compound; space group; case; lab value; theory; remark; result
NbO2; P6_3/mmc, no. 194; 2D sheet, thickness 1 layer; -; DFT-PBE; -; vacuum work function 7.46 eV
AlAs; -; thin film exposing the (110) face, thickness of about 14 Å, with substitution of the outermost As by N; -; DFT (LDA); -; vacuum work function 4.84 eV
Ta2VSi6; C222, no. 21; -; -; PET-MAD-S 1.6 (machine-learned potential); -; lowest ω_opt(Γ) (< 0 if imaginary) 128.7 cm⁻¹
ordered Hf0.5Ti0.5Br3Cl; P2, no. 3; -; -; DFT-HSE06; -; calculated bandgap 2.93 eV
ordered Zr1.5Hf1.5N4; Imm2, no. 44; neutral V_{Zr} defect (6-fold site), 28-site supercell, all Δμ = 0 relative to the elemental phases; -; BLYP; doubtful: it includes the strain energy of another functional's geometry; defect formation energy 10.37 eV
Ag2Cu2Al; R3m, no. 160; -; -; DFT-PBEsol; -; "cell parameter a 2.785 Å; lattice constant c 32.05 Å"
ordered Mg0.2Zn0.8O; R3m, no. 160; -; Mg0.2Zn0.8O (wurtzite, P63mc): band gap 3.58 eV (film, 300 K, UV-Vis transmittance and reflectance); PBE+rVV10L; -; "calculated largest energy gap near the Fermi level 0.862 eV; calculated occupied-unoccupied gap 0.862 eV"
AlB2P2As; P3m1, no. 156; -; -; PET-OMAD-S (machine-learned potential); -; lowest ω_opt(Γ) (< 0 if imaginary) 95.71 cm⁻¹